First-principles data

When SnSi₅ [P3m1] (-2.4% (0001) biaxial strain) is calculated with hybrid DFT (HSE06), the calculated minimum vertical band gap is 1.295 eV.
When Sn8S3Se3Te2 [Pm] (+3% uniaxial strain along [100], other dimensions held) is calculated with HSE06@PBE, the calculated minimum vertical band gap is 1.026 eV.
We ran GLLB-SC on TiSiC₂ [P6₃mc] (uniaxial ε_[0001] = +1.6%, ε⊥ = 0) and found that its calculated minimum vertical band gap is 1.955 eV.
We ran r2SCAN+D3(BJ) on 6H-ZnS [P63mc] (started as P63mc (form 2)) and found that its calculated minimum vertical band gap is 2.799 eV. When it is measured, the band gap is 3.84 eV (6H).
When cubic cesium antimonide (uniaxial ε_[110] = +2.4%, ε⊥ = 0) is calculated with RPBE, the calculated minimum vertical band gap is 1.452 eV. Experimentally, unstrained Cs3Sb (alloy, Fd-3m) has a band gap of 1.6 eV (300 K).
When ZrTi₃O₈ [P-4m2] (-3.6% biaxial strain parallel to (110), zero out-of-plane strain) is calculated with hybrid DFT (HSE06), the calculated minimum vertical band gap is 3.790 eV.
When InAlN₂ [P-6m2] is calculated with DFT (r2SCAN), the calculated minimum vertical band gap is 1.790 eV. In experiments on Al0.5In0.5N (alloy, wurtzite, P63mc), the optical gap is 2.56 eV (film, sputtered on sapphire, degenerate n-type 10^20-10^21 cm-3, Burstein-Moss shifted).
We ran LAK on CdI2-type hafnium diselenide (-1.5% (0001) biaxial strain) and found that its calculated minimum vertical band gap is 1.732 eV. When unstrained HfSe2 (1T, P-3m1) is measured, the smallest direct gap is 2.02 eV (reflectivity).
We ran hybrid DFT (HSE06) on ScAgSe₂ [P2₁2₁2₁] (same cell size and shape as LuAgSe₂) and found that its calculated minimum vertical band gap is 1.798 eV.
We ran HSE06@PBE on CsNaF₂ [R-3m] (+1.5% biaxial strain parallel to (0001), zero out-of-plane strain) and found that its calculated minimum vertical band gap is 7.404 eV.
We ran DFT (r2SCAN) on a nanosheet of TaOBrI and found that its calculated minimum vertical band gap is 1.356 eV.
When Mg₂TiSiO₆ [Cm] is calculated with DFT (r2SCAN), the calculated minimum vertical band gap is 4.167 eV.
We ran DFT (LDA) on TiSiO4 [Cmmm] (+1.6% biaxial strain in the (010) plane) and found that its calculated minimum vertical band gap is 1.046 eV.
We ran DFT (PBEsol) on YAl₃B₂N₆ [Cm] and found that its calculated minimum vertical band gap is 0.919 eV.
When a nanosheet of WSSe is calculated with DFT (PBE), the calculated minimum vertical band gap is 1.845 eV.
We ran DFT (PBE) on HfZrTi₂S₈ [C2/m] (same cell size and shape as HfZrSn₂S₈) and found that its calculated minimum vertical band gap is 0.179 eV.
We ran DFT (r2SCAN) on SiSn [Cm] and found that its calculated minimum vertical band gap is 0.173 eV.
We ran PW91 on rock-salt indium nitride (same cell size and shape as HfN) and found that its calculated minimum vertical band gap is 1.511 eV. In experiments on unstrained InN (wurtzite, P63mc), the band gap is 0.7 eV (298 K, approximate).
We ran HSE06@PBE on a nanosheet of W₂Se₃S (biaxial in-plane strain ε = -1%) and found that its calculated minimum vertical band gap is 2.146 eV.
When SiGe₃ [P3m1] is calculated with B3LYP, the calculated minimum vertical band gap is 1.236 eV.
We ran DFT (PBE) on Sc2InHf2N5 [R-3m] (+1% uniaxial strain along [11-20]) and found that its calculated minimum vertical band gap is 0.919 eV.
When GeSi2N4 [Pm] (+4.5% shear strain between [010] and [100]) is calculated with DFT (PBEsol), the calculated minimum vertical band gap is 3.597 eV.
When CuI (copper(I) iodide) [P3m1] is calculated with hybrid DFT (HSE06), the calculated minimum vertical band gap is 2.849 eV. Measurements on CuI (γ, zincblende, F-43m) find a band gap of 3.12 eV (0 K, direct).
We ran GW (G0W0@PBE) on cubic perovskite barium stannate and found that its calculated minimum vertical band gap is 2.631 eV. When BaSnO3 (Pm-3m) is measured, the smallest direct gap is 3.5 eV (cubic perovskite, approximate).
We ran r2SCAN+rVV10 on ZrPCl [P3m1] (+2.4% biaxial strain parallel to (0001), zero out-of-plane strain) and found that its calculated minimum vertical band gap is 2.198 eV.
When rock-salt magnesium oxide (-0.8% [111] uniaxial strain) is calculated with DFT (r2SCAN), the calculated minimum vertical band gap is 5.753 eV. When unstrained MgO (rocksalt, Fm-3m) is measured, the band gap is 7.77 eV (300 K).
When Zr₃TiS₈ [Amm2] (under 3 GPa pressure) is calculated with optB88-vdW, the calculated minimum vertical band gap is 0.517 eV.
We ran DFT (PBEsol) on HfZrGe2O8 [I-4] and found that its calculated minimum vertical band gap is 4.140 eV.
We ran GFN1-xTB (tight binding) on GeSi5N8 [R-3m] (+0.8% biaxial strain in the (0001) plane) and found that its calculated minimum vertical band gap is 2.058 eV.
We ran B3LYP on SnGeSeTe [R3m] (+3% (0001) biaxial strain) (remark: doubtful: the step to a band edge, which was taken from another method's bands, may not hold here) and found that its calculated minimum vertical band gap is 0.826 eV.
We ran DFT (PBEsol) on Y₃Ga₂N₅ [C2/m] and found that its calculated minimum vertical band gap is 1.724 eV.
We ran HSE03 on a sheet of GeSb2Te4 and found that its calculated minimum vertical band gap is 0.656 eV.